Calculations on Cd5SSeTe3 in R3m with hybrid DFT (HSE06) yield a calculated Eg^dir of 0.991 eV.

Calculations on Ge3As2Sb in C2/m (-1.5% biaxial strain parallel to (001)) with HSEsol yield a calculated Eg^dir of 0.487 eV.

Calculations on SnTiO3 in I4/m with DFT (PBEsol) yield a calculated Eg^dir of 1.072 eV.

With DD-r2SCANH, we obtain for sodium pyrosilicate in P2/c (-1% biaxial strain parallel to (001)) a calculated Eg^dir of 7.556 eV.

Calculations on HfTiSe4 in C2 with rev-vdW-DF2 (remark: doubtful: the gap is so narrow that the bands may be crossed or inverted) yield a calculated Eg^dir of 0.114 eV.

With hybrid DFT (HSE06), we obtain for KInAs in C2/m a calculated Eg^dir of 1.233 eV and a hole conductivity effective mass (directional harmonic mean) of 0.735 m₀.

With r2SCANh, we obtain for C6H10N2O4 in Ibam a calculated Eg^dir of 2.342 eV.

With rev-vdW-DF2, we obtain for SiBiTe3 in R-3 a calculated Eg^dir of 0.554 eV. As measured, it has a band gap of 0.25 eV (infrared absorption edge).